Calculated properties

When gasparite-(La) (LaAsO4) is calculated with GGA-PBEsol, the formation energy is -2.44 eV per atom. In the lab, LaAsO4 (P21/c) shows a formation enthalpy of -1556.9 kJ/mol (298 K). We ran rVV10 on a sheet of RhTeBr [C2/m] (3 layers) and found that its EA is 4.69 eV. We ran HSE on a substitutional sulfur impurity at the oxygen site (S_O) (5-fold site) in palmierite-type Sr3V2O8 (site fraction 1/32) and found that its length of lattice vector a is 5.763 angstrom, its lattice parameter c is 20.02 angstrom, its average distance from the dopant site to its nearest neighbor is 2.149 angstrom and its lattice volume change on a per-atom basis is 2.981 %. We ran r²SCAN on CaY2Cu6 [P6/mmm] and found that its length of lattice vector a is 7.271 angstrom, its lattice parameter c is 3.632 angstrom, its mass density is 5.982 g/cm3, its nearest-neighbor distance averaged over all atoms is 2.611 angstrom and its shortest interatomic distance d_min is 2.402 angstrom. When Hg3STe2(100) surface [Imm2] (thickness t = 11.2 Å) is calculated with HSE, the EA is 4.43 eV. When TaAs2 [C2/m] is calculated with r²SCAN, the length of lattice vector a is 9.364 angstrom, the unit-cell edge length b is 3.417 angstrom, the lattice parameter c is 7.799 angstrom and the angle between the a and c axes of the conventional cell is 119.8 degrees. Experimentally, it has a = 9.343, b = 3.386, c = 7.762 Å (monoclinic C2/m, X-ray powder diffraction, on the paper's own axes). When TiTaWAl(110) surface [F-43m] (thickness t = 4.5 Å) is calculated with r²SCAN, the work function Φ is 4.27 eV. When a substitutional beryllium impurity at the nickel site (Be_Ni) in Ni2B [I4/mcm] (site fraction 1/16) is calculated with PET-OMat-S (machine-learned potential), the substitution energy E_sub is -0.21 eV. We ran mBEEF on S substituting for N in pyrite-type GeN2 [Pa-3] (1 in 16) and found that its theoretical largest energy gap near the Fermi level is 1.776 eV and its theoretical HOMO-LUMO gap is 0.000 eV. We ran SevenNet-l3i5 (machine-learned potential) on Li2CuAgO4 [Pmm2] and found that its formation energy is -0.81 eV per atom. We ran r²SCAN on the (010) surface of Ag2CdGeSe3Te [Cm] (16.8 Å film) and found that its ionisation energy is 5.75 eV. We ran r2SCAN+SOC on Y3Bi2S(11-20) surface [P-3m1] (thickness t = 8.4 Å) (remark: doubtful) and found that its work function Φ is 3.52 eV. We ran r2SCAN+rVV10 on a neutral potassium self-interstitial (K_i) in KCuTe [P-6m2] (24-atom supercell, referenced to the pure elements) and found that its defect formation energy is 1.58 eV. We ran GGA-PBEsol on BaMgBiH(100) surface [P4/nmm] (thickness t = 4.7 Å) and found that its surface energy γ is 0.61 J m⁻². When Cr2AgS4 [C2/m] is calculated with LDA, the total magnetic moment per atom is 0.71 Bohr magnetons per atom. When Zr3TiS4Se4 [Cm] is calculated with rVV10, the frequency of the highest optical mode at Γ in the computed cell is 315.6 1/cm.